Simulation summary

Co₄Fe₇Si₅ (space group P4̄3m) was studied in r2SCAN, where its volume per atom equals 10.6 Å³/atom.

PaYBr₈ (space group Cm) was studied in r2SCAN+rVV10, where its volume per atom equals 33.4 Å³/atom.

Within r2SCAN+rVV10, U₂NSe₂ (space group Pnma) is found to have a volume per atom of 22.8 Å³/atom.

chalcopyrite CdGeAs₂ (space group I4̄2d) was studied in PBEsol, where its volume per atom equals 25.0 Å³/atom.

Sr2CrSbO6 (space group I4/m) was studied in r2SCAN+U, where its volume per atom equals 12.2 Å³/atom.

As measured, CaH2 (Pnma) has a volume of 12.23 Å³/atom (293 K, diffraction). cotunnite-type CaH₂ was studied in r2SCANh, where its volume per atom equals 11.8 Å³/atom.

As measured, SrSO4 (Pnma) has a volume of 12.79 Å³/atom (diffraction). SrSO₄ (space group Cmcm) was studied in r2SCAN, where its volume per atom equals 14.5 Å³/atom.

Cd₂(OH)₄·3H₂O (space group C2) was studied in r2SCAN+D3, where its volume per atom equals 8.6 Å³/atom.

Within r2SCAN+U, Na3Fe2O5 (space group P-1) is found to have a volume per atom of 10.7 Å³/atom.

When MoCaO4 (I41/a) is measured, the volume is 12.98 Å³/atom (diffraction). MoCaO₄ (space group Cmcm) was studied in r2SCAN, where its volume per atom equals 16.5 Å³/atom.

GaNi₃Zn₂O₈ (space group C2/m) was studied in r2SCAN, where its volume per atom equals 9.9 Å³/atom.

GaCuHf (space group P6̄m2) was studied in PBE, where its volume per atom equals 16.4 Å³/atom.

Within r2SCAN, SiB₄S₄ (space group I4̄) is found to have a volume per atom of 13.3 Å³/atom.

Experimentally, MnCrO4 (Cmcm) has a volume of 12.84 Å³/atom (298 K, diffraction). Within r2SCAN+U, MnCrO4 (space group I-4) is found to have a volume per atom of 22.3 Å³/atom.

In experiments on MgSiO3 (Pbca), the volume is 10.41 Å³/atom (diffraction). MgSiO₃ (space group Cc) was studied in r2SCAN, where its volume per atom equals 13.6 Å³/atom.

Within r2SCAN, Sn₃Co₈Mn₄Sb (space group Pm3̄m) is found to have a volume per atom of 13.2 Å³/atom.